Compound; Symmetry; Case; Method; Remark; Result; experiment
graphite (C); P63/mmc; +1% biaxial strain in the (0001) plane; GFN1-xTB (tight binding); -; "energy relative to the unstrained cell 7.784 meV/atom; mean in-plane stress, positive in tension 14.24 GPa"; -
Ge2CO2; I-4m2; (001) in-plane biaxial strain of -2%; PBE+D3(BJ); -; static dielectric constant 9; -
TiMg2SiO6; R3; uniaxially strained by +2% along [0001]; DFT-r2SCAN; doubtful: it includes the strain energy of another functional's geometry; energy relative to the unstrained cell 7.410 meV/atom; -
PbSi4C5; I-4m2; -; PET-OMat-S (machine-learned potential); -; bulk modulus 177 GPa; -
SnMnNa2Te4; Cm; +1.8% [010]/[100] shear strain; DFT-PBE; -; "mean distance to the nearest neighbour 2.940 Å; shortest distance from Te to its first shell of neighbours 2.791 Å; longest distance from Te to its first shell of neighbours 3.434 Å"; -
Cd4S3Se; C2/m; (001) plane strained biaxially by -1.5%, remaining dimensions unchanged; DFT-PBE; -; "density of states within about 0.2 eV of the Fermi level 0.060 states/eV per atom; energy relative to the unstrained cell 5.807 meV/atom; mean in-plane stress, positive in tension -2.608 GPa"; -
Nb3Ta2N5; C2/m; pressurized to 2 GPa; DFT-r2SCAN; -; "lattice constant a 10.33 Å; lattice constant b 3.077 Å; lattice constant c 7.861 Å; density 11.03 g/cm³; mean distance to the nearest neighbour 2.154 Å; shortest distance from N to its first shell of neighbours 2.117 Å"; -
Cd2MgO3; P-3m1; (0001) in-plane biaxial strain of -2%; HSE06@PBE; -; calculated smallest direct gap 1.905 eV; -
Pt3PdGeSi; Pmma; -; DFT-PBE; -; volume 15 Å³/atom; -
KNaFeF4; I4mm; at 9 GPa; DFT-PBEsol; -; volume 13 Å³/atom; -
PtRu3; Pmm2; -; DFT-r2SCAN; -; "density of states within about 0.2 eV of the Fermi level 1.038 states/eV per atom; mean Fermi velocity 4.040 10⁵ m/s"; -
PbO; Fm-3m; -; DFT-PBEsol; -; volume 17 Å³/atom; PbO (P4/nmm): volume = 19.83 Å³/atom (295 K, diffraction)
TiHfY2O7; Cm; -; rSCAN; -; hole mass (harmonic mean over directions) 1.592 m_e; -
Al4In3P3As4; R3m; -; DFT-PBE; -; electron effective mass 0.09 m_e; -
Li8PbO6; R-3; -1% biaxial strain in the (11-20) plane; MACE-MPA-0 (machine-learned potential); -; volume 9 Å³/atom; unstrained Li8PbO6 (R-3): volume = 9.24 Å³/atom (diffraction)
SnGe5C2; P3m1; -; optB86b-vdW; -; density of states within about 0.2 eV of the Fermi level 0.239 states/eV per atom; -